formula, symmetry, system, experiment, method, remark, result
Sc2S2Te, I4/mmm, -, -, DFT (LDA), -, computed smallest valence-to-conduction band gap at the same k-point 0.594 eV
epsilon-molybdenum(VI) oxide, -, "+3% strain along [100], no Poisson relaxation", -, r2SCAN+rVV10, -, nearest-neighbor distance averaged over all atoms 1.759 angstrom; shortest Mo–neighbor distance in the first coordination shell 1.676 angstrom; longest Mo bond length in the first coordination shell 1.948 angstrom
hexagonal niobium monocarbide, "P-6m2, hexagonal", -, -, PBEsol+SOC, -, "near-Fermi-level density of states (DOS, window half-width ≈ 0.2 eV) 0.836 states/eV per atom"
Rb3NiH6, Fm-3m, -, -, DFT-PBEsol, -, minimum optical phonon frequency ω_min at the Γ point (imaginary modes negative) 76.28 cm^-1
Cd3Be2Te5, Imm2, -, -, PBEsol+D3(BJ), doubtful: it includes the strain energy of another functional's geometry, enthalpy of formation -0.24 eV per atom
trigonal Ta5NbC3 (tantalum niobium carbide), "P31m, trigonal", in the unit cell of Hf5NbC3, -, DFT-HSE06, -, "near-Fermi-level density of states (DOS, window half-width ≈ 0.2 eV) 0.259 states/eV per atom"
rhombohedral Bi3S4 (bismuth sulfide), "R-3m, rhombohedral", -1.6% equibiaxial strain in (0001), -, HSE06+D3(BJ), doubtful, E_strain 4.190 meV atom⁻¹
HgGaSbSe, R3m, -, -, DFT-r2SCAN, -, bulk modulus B0 51 GPa
Pb2MoO5, I4mm, -, -, AM05, doubtful, electron effective mass 4.61 mₑ
FeCo2Pt3, Cm, -, -, DFT-PBEsol, -, enthalpy of formation -0.02 eV per atom
NiCu6Zn, P4/mmm, +1.5% biaxial strain in the (001) plane, -, SCAN, -, "near-Fermi-level density of states (DOS, window half-width ≈ 0.2 eV) 0.334 states/eV per atom"
MnCoNiAu6, Cm, -, -, DFT-HSE06, -, highest spin magnetic moment among all atomic sites 4.456 μ_B
monoclinic Ge2H12B2N2, "P21/c, monoclinic", -, -, DFT (LDA), -, computed E_gap 3.83 eV
tetragonal Ba7Bi3S2 (barium bismuth sulfide), "I4/mmm, tetragonal", -, -, SevenNet-l3i5 (machine-learned potential), -, enthalpy of formation -1.26 eV per atom
GaInCr2O8, P-3m1, -, -, DFT-PBEsol, -, density ρ 3.922 g/cm^3; nearest-neighbor distance averaged over all atoms 1.759 angstrom; lattice parameter a 5.414 angstrom; unit-cell edge length c 6.949 angstrom; mean distance between the gallium site and the 6 closest atoms 1.949 angstrom
triclinic C5H4N2O3S2, "P-1, triclinic", pressure: 1.5 GPa, "C5H4N2O3S2 (P-1) at ambient pressure: volume = 11.38 Å³/atom (293 K, diffraction)", r2SCAN+D3(BJ)-ATM, -, atomic volume 10.2 Å3/atom
TaWN2, P-6m2, "-3.6% biaxial strain in the (0001) plane, other dimensions held", -, DFT-PBEsol, -, nearest-neighbor distance averaged over all atoms 2.147 angstrom; shortest N–neighbor distance in the first coordination shell 2.140 angstrom; longest N bond length in the first coordination shell 2.170 angstrom
rhombohedral ZrV2NiSi2 (zirconium vanadium nickel silicide), "R-3m, rhombohedral", -, -, optB88-vdW, -, "near-Fermi-level density of states (DOS, window half-width ≈ 0.2 eV) 1.031 states/eV per atom"
trigonal Ge4Si7C, "P3m1, trigonal", -0.75% equibiaxial strain in (0001), -, DFT-r2SCAN, -, strain component in the direction normal to (0001) 0.284 %
orthorhombic Sc4N2Te3, "Pnma, orthorhombic", +3% uniaxial deformation along [100], -, DFT-HSE06, -, lattice parameter a 7.025 angstrom; b-axis lattice constant 11.14 angstrom; unit-cell edge length c 10.50 angstrom; density ρ 4.773 g/cm^3; nearest-neighbor distance averaged over all atoms 2.335 angstrom; shortest Sc–neighbor distance in the first coordination shell 2.018 angstrom
cubic CsSbN2, "Fd-3m, cubic", -, -, DFT-r2SCAN, doubtful, directional harmonic mean hole mass ⟨1/mh*⟩⁻¹ 1.513 mₑ
tetragonal Zr-Fe-Rh compound Zr2FeRh, "P4/mmm, tetragonal", -, -, mBEEF, doubtful: it includes the strain energy of another functional's geometry, enthalpy of formation -0.59 eV per atom
orthorhombic Ag2SiTe3, "Imm2, orthorhombic", -0.75% uniaxial deformation along [100], -, DFT-r2SCAN, -, atomic volume 30.4 Å3/atom
3R-niobium disulfide, -, +3% uniaxial deformation along [11-20], -, r2SCAN+rVV10, -, average Fermi velocity 2.209 10⁵ m/s
Sr2NiSO6, I4/m, -, -, DFT-r2SCAN, doubtful, directional harmonic mean hole mass ⟨1/mh*⟩⁻¹ 1.206 mₑ
hexagonal Mn3Ge (manganese germanide), "P63/mmc, hexagonal", +0.8% uniaxial deformation along [1-100], "unstrained Mn3Ge (hexagonal, P63/mmc): ordered moment = 2 μB (for Mn, neutron diffraction)", DFT-r2SCAN, -, "near-Fermi-level density of states (DOS, window half-width ≈ 0.2 eV) 0.785 states/eV per atom; spin polarization near the Fermi level -21.78 %; highest spin magnetic moment among all atomic sites 2.067 μ_B"
orthorhombic Sb2Te2Se, "Immm, orthorhombic", -, "Sb2Te2Se (R-3m): volume = 30.32 Å³/atom (302 K, diffraction)", PBEsol+D3(BJ), -, atomic volume 28.7 Å3/atom
monoclinic arsenic monosulfide, "C2/c, monoclinic", pressure: 3 GPa, "AsS (P21/c) at ambient pressure: band gap = 2.4 eV (single crystal, photoconductivity threshold)", evGW0@r2SCAN, -, computed E_gap 1.74 eV
SrIr2In9, P6/mmm, -2.4% biaxial strain in the (11-20) plane, -, MACE-MPA-0 (machine-learned potential), -, E_strain 5.064 meV atom⁻¹; average in-plane stress (tensile positive) -1.421 GPa
rhombohedral In2GaAlP4 (indium gallium aluminum phosphide), "R3m, rhombohedral", -, -, DFT-PBEsol, -, enthalpy of formation -0.31 eV per atom
monoclinic In2Ti2O7 (indium titanium oxide), "C2/m, monoclinic", -1% equibiaxial strain in (001), -, DFT-r2SCAN, -, atomic volume 13.6 Å3/atom
Zr6GaP2, P-62m, -, -, r2SCAN+SOC, -, computed E_gap 0.00 eV